Formula; Space group; Theory; Result; measured
ScGaO3; R32, #155; MACE-MPA-0+D3(BJ) (machine-learned potential); "C44 73.31 GPa; highest Gamma-point phonon wavenumber of the calculated cell 646.4 cm⁻¹; Voigt-Reuss-Hill Poisson ratio ν_VRH 0.312; polycrystalline longitudinal sound velocity 7.625 km s⁻¹; vt (polycrystal) 3.982 km s⁻¹; Debye temperature from elastic wave velocities 600.4 K"; -
Ga8Se5S3; P3m1, #156; MACE-MPA-0+D3(BJ) (machine-learned potential); "C44 11.61 GPa; Voigt-Reuss-Hill Poisson ratio ν_VRH 0.253"; -
yttrium orthoaluminate; R32, #155; MACE-MPA-0 (machine-learned potential); "C44 68.88 GPa; highest Gamma-point phonon wavenumber of the calculated cell 676.2 cm⁻¹; Voigt-Reuss-Hill Poisson ratio ν_VRH 0.311; polycrystalline longitudinal sound velocity 7.679 km s⁻¹; vt (polycrystal) 4.024 km s⁻¹; Debye temperature from elastic wave velocities 589.9 K"; "YAlO3 (Pnma): longitudinal speed of sound = 8.127 km/s (isotropic value from measured K); YAlO3 (perovskite structure, Pnma): transverse speed of sound = 4.57 km/s (polycrystal)"
Cu6GaSn; P-6m2, #187; PET-OMat-S (machine-learned potential); "C44 49.37 GPa; Voigt-Reuss-Hill Poisson ratio ν_VRH 0.341; polycrystalline longitudinal sound velocity 4.371 km s⁻¹; vt (polycrystal) 2.147 km s⁻¹; Debye temperature from elastic wave velocities 301.2 K"; -
K5AuSb2; R-3m, #166; PET-OMat-S (machine-learned potential); C44 3.58 GPa; -
W2MoO9; P-3m1, #164; PET-OMAD-S (machine-learned potential); C44 203.4 GPa; -
CaSnO2; P4mm, #99; PBEsol; C44 2.72 GPa; -
NaLi3Sb2Nb2O12; R3, #146; MACE-MPA-0 (machine-learned potential); "C44 96.74 GPa; highest Gamma-point phonon wavenumber of the calculated cell 830.4 cm⁻¹"; -
Zn2GaAl3O8; R-3m, #166; SevenNet-0 (machine-learned potential); C44 70.29 GPa; -
HfZr2NbN4; P-6m2, #187; MACE-MPA-0 (machine-learned potential); C44 139.6 GPa; -
Nb2Cr2CN; P4mm, #99; SevenNet-0 (machine-learned potential); "C44 62.63 GPa; Voigt-Reuss-Hill Poisson ratio ν_VRH 0.371; polycrystalline longitudinal sound velocity 6.769 km s⁻¹; vt (polycrystal) 3.060 km s⁻¹; Debye temperature from elastic wave velocities 457.7 K"; -
Ta2Nb4C3; P-3m1; SevenNet-l3i5 (machine-learned potential); "C44 66.67 GPa; Voigt-Reuss-Hill Poisson ratio ν_VRH 0.326"; -